Task: estimate the MEAM (force field) result for NiAl₇ [I4/mmm] (biaxially strained by +2.4% in the (001) plane) (remark: without LO-TO splitting).
Answer: highest phonon wavenumber at q = 0 (without LO–TO splitting) 380 cm⁻¹

Task: estimate the PET-OMat-S (machine-learned potential) result for Li3Au [Fm-3m] (remark: without LO-TO splitting).
Answer: highest phonon wavenumber at q = 0 (without LO–TO splitting) 362 cm⁻¹

Task: estimate the rev-vdW-DF2 result for γ-CuTi-type ZrAg (remark: without LO-TO splitting).
Answer: highest phonon wavenumber at q = 0 (without LO–TO splitting) 207 cm⁻¹

Task: estimate the WC result for Si2GeSn [P3m1] (remark: without LO-TO splitting).
Answer: highest phonon wavenumber at q = 0 (without LO–TO splitting) 436 cm⁻¹

Task: estimate the PET-OMat-S (machine-learned potential) result for hcp Ag [P63/mmc] (-2% biaxial strain in the (0001) plane) (remark: without LO-TO splitting).
Answer: highest phonon wavenumber at q = 0 (without LO–TO splitting) 159 cm⁻¹

Task: estimate the PET-MAD-S 1.6 (machine-learned potential) result for Tl2InI3 [Cmmm] (remark: without LO-TO splitting).
Answer: highest phonon wavenumber at q = 0 (without LO–TO splitting) 66 cm⁻¹

Q: What does DFT (LDA) give for PbSnO₃ [Amm2] (biaxially strained by +2.25% in the (010) plane) (remark: without LO-TO splitting)?
A: The highest phonon wavenumber at q = 0 (without LO–TO splitting) is 623 cm⁻¹.

Q: What does EAM (force field) give for CoCu [Cmmm] (remark: without LO-TO splitting)?
A: The highest phonon wavenumber at q = 0 (without LO–TO splitting) is 286 cm⁻¹.

Q: What does DFT-r2SCAN give for Sc₄AlN₅ [I4/mmm] (at 7.5 gigapascals) (remark: without LO-TO splitting)?
A: The highest phonon wavenumber at q = 0 (without LO–TO splitting) is 816 cm⁻¹.

Task: estimate the GFN1-xTB (tight binding) result for B₃PAs₂ [Imm2] (remark: without LO-TO splitting).
Answer: highest phonon wavenumber at q = 0 (without LO–TO splitting) 737 cm⁻¹

Q: What does SevenNet-0 (machine-learned potential) give for Au2Pb [Fd-3m] (+3.6% biaxial strain in the (110) plane, other dimensions held) (remark: without LO-TO splitting)?
A: The highest phonon wavenumber at q = 0 (without LO–TO splitting) is 120 cm⁻¹.

Q: What does PET-OMat-S (machine-learned potential) give for SnSiO₄ [Cmmm] (in the TiSiO₄ lattice) (remark: without LO-TO splitting)?
A: The highest phonon wavenumber at q = 0 (without LO–TO splitting) is 899 cm⁻¹.

Q: What does MACE-MPA-0+D3(BJ) (machine-learned potential) give for Sr2HfSnO6 [I4/m] (remark: without LO-TO splitting)?
A: The highest phonon wavenumber at q = 0 (without LO–TO splitting) is 765 cm⁻¹.

Q: What does SevenNet-0 (machine-learned potential) give for fluorite-type CoSi₂ (+2% axial strain along [111] at fixed cross-section) (remark: without LO-TO splitting)?
A: The highest phonon wavenumber at q = 0 (without LO–TO splitting) is 297 cm⁻¹.

Q: What does SevenNet-l3i5 (machine-learned potential) give for FePtNi2 [R-3m] (remark: without LO-TO splitting)?
A: The highest phonon wavenumber at q = 0 (without LO–TO splitting) is 339 cm⁻¹.

Q: What does rigid-ion Morse (force field) give for SrAl2SnO6 [I-42m] (remark: without LO-TO splitting)?
A: The highest phonon wavenumber at q = 0 (without LO–TO splitting) is 872 cm⁻¹.

Task: estimate the PET-OMAD-S (machine-learned potential) result for ZrSi₅C₃Ge₃ [P3m1] (remark: without LO-TO splitting).
Answer: highest phonon wavenumber at q = 0 (without LO–TO splitting) 756 cm⁻¹

Q: What does PET-OMAD-S (machine-learned potential) give for Mg₂HgSe₂S [Cmc2₁] (remark: without LO-TO splitting)?
A: The highest phonon wavenumber at q = 0 (without LO–TO splitting) is 338 cm⁻¹.

Task: estimate the EAM (force field) result for TiMo₃Fe₈ [P3m1] (remark: without LO-TO splitting).
Answer: highest phonon wavenumber at q = 0 (without LO–TO splitting) 419 cm⁻¹

Q: What does CHGNet 0.3.0 (machine-learned potential) give for CaSrO₄ [I422] (+3% axial strain along [001] at fixed cross-section) (remark: without LO-TO splitting)?
A: The highest phonon wavenumber at q = 0 (without LO–TO splitting) is 812 cm⁻¹.

Measurements on unstrained LiZnP (F-43m) find a highest zone-centre phonon of 363 cm⁻¹ (Raman scattering).
Q: What does DFT-PBE give for Nowotny–Juza LiZnP (uniaxially strained by +1% along [001]) (remark: without LO-TO splitting)?
A: The highest phonon wavenumber at q = 0 (without LO–TO splitting) is 356 cm⁻¹.

Q: What does MACE-MPA-0 (machine-learned potential) give for Ba₂ZrSi₂O₈ [P4bm] (remark: without LO-TO splitting)?
A: The highest phonon wavenumber at q = 0 (without LO–TO splitting) is 1016 cm⁻¹.

Task: estimate the PET-OMat-S+D3(BJ) (machine-learned potential) result for Al₂NP [R3m] (uniaxially strained by -0.75% along [0001]) (remark: without LO-TO splitting).
Answer: highest phonon wavenumber at q = 0 (without LO–TO splitting) 656 cm⁻¹

Q: What does PET-OMAD-S+D3(BJ) (machine-learned potential) give for MgCdZn₂Se₄ [Pm] (remark: without LO-TO splitting)?
A: The highest phonon wavenumber at q = 0 (without LO–TO splitting) is 308 cm⁻¹.

Q: What does DFT-PBEsol give for CaPd2As2 [I4/mmm] (-1.5% biaxial strain in the (001) plane) (remark: without LO-TO splitting)?
A: The highest phonon wavenumber at q = 0 (without LO–TO splitting) is 253 cm⁻¹.

Task: estimate the DFT-PBEsol result for Na₃AgS₂ [Ibam] (biaxially strained by +0.5% in the (001) plane) (remark: without LO-TO splitting).
Answer: highest phonon wavenumber at q = 0 (without LO–TO splitting) 318 cm⁻¹

Q: What does DFT-PBE give for MgZnO2 [P3m1] (+1.5% biaxial strain in the (0001) plane) (remark: without LO-TO splitting)?
A: The highest phonon wavenumber at q = 0 (without LO–TO splitting) is 504 cm⁻¹.

Task: estimate the PET-OMat-S (machine-learned potential) result for Ba₂AgAuBi₂ [P6̄m2] (uniaxially strained by -3% along [0001]) (remark: without LO-TO splitting).
Answer: highest phonon wavenumber at q = 0 (without LO–TO splitting) 115 cm⁻¹

Experiment gives Sn (diamond cubic (alpha-Sn), Fd-3m) a highest zone-centre phonon of 198 cm⁻¹ (film, 300 K, Raman spectroscopy).
Q: What does rev-vdW-DF2 give for alpha-Sn [Fd-3m] (remark: without LO-TO splitting)?
A: The highest phonon wavenumber at q = 0 (without LO–TO splitting) is 171 cm⁻¹.

Task: estimate the PET-OMat-S (machine-learned potential) result for PdCuNiSn [Pmm2] (remark: without LO-TO splitting).
Answer: highest phonon wavenumber at q = 0 (without LO–TO splitting) 217 cm⁻¹

Task: estimate the MACE-MPA-0 (machine-learned potential) result for CrMo₂N₃ [P3̄m1] (remark: without LO-TO splitting).
Answer: highest phonon wavenumber at q = 0 (without LO–TO splitting) 622 cm⁻¹

Task: estimate the SCAN result for a sheet of C (biaxial strain ε_∥ = +0.8%) (remark: without LO-TO splitting).
Answer: highest phonon wavenumber at q = 0 (without LO–TO splitting) 1542 cm⁻¹